Simulation summary

## chalcostibite CuSbS2
PBEsol results
volume per atom: 20 Å^3/atom
measured: volume = 20.69 Å³/atom (diffraction)

## tetragonal PtNiGe [P4/nmm, no. 129]
r2SCAN results
volume per atom: 14 Å^3/atom

## LaScO3 [R-3]
PBEsol results
volume per atom: 14 Å^3/atom
measured: LaScO3 (Pnma): volume = 13.31 Å³/atom (diffraction)

## tetragonal BaCoGe [P4/nmm, no. 129]
PET-OMat-S (machine-learned potential) results
volume per atom: 27 Å^3/atom

## Sn6Si5C [Cm]
PBEsol results
volume per atom: 25 Å^3/atom

## ZrTi3N4 [I4/mmm]
r2SCAN results
volume per atom: 10 Å^3/atom

## tetragonal Ti2NiPd5 [I4/mmm, no. 139]
PBEsol results
volume per atom: 14 Å^3/atom

## tetragonal NiAu2In [I4/mmm, no. 139]
r2SCAN results
volume per atom: 16 Å^3/atom

## cubic MnZn12 [Im-3, no. 204]
PBEsol results
volume per atom: 14 Å^3/atom

## MgMnZn6 [Amm2]
PBEsol results
volume per atom: 14 Å^3/atom

## InAlGaSe3 [Cm]
r2SCAN+D3(BJ) results
volume per atom: 26 Å^3/atom

## A15 Ti3Pt
vdW-DF-cx results
volume per atom: 16 Å^3/atom
measured: volume = 15.91 Å³/atom (diffraction)

## orthorhombic U4CoPt3Sn2 [Amm2, no. 38]
SevenNet-0 (machine-learned potential) results
volume per atom: 21 Å^3/atom

## monoclinic ordered Sc0.75Ga0.25N [C2/m, no. 12]
r2SCAN results
volume per atom: 11 Å^3/atom

## rhombohedral Lu3InS6 [R-3, no. 148]
r2SCAN results
volume per atom: 24 Å^3/atom

## hexagonal Zr3Ti3GaBiSb [P-6, no. 174]
PBEsol results
volume per atom: 20 Å^3/atom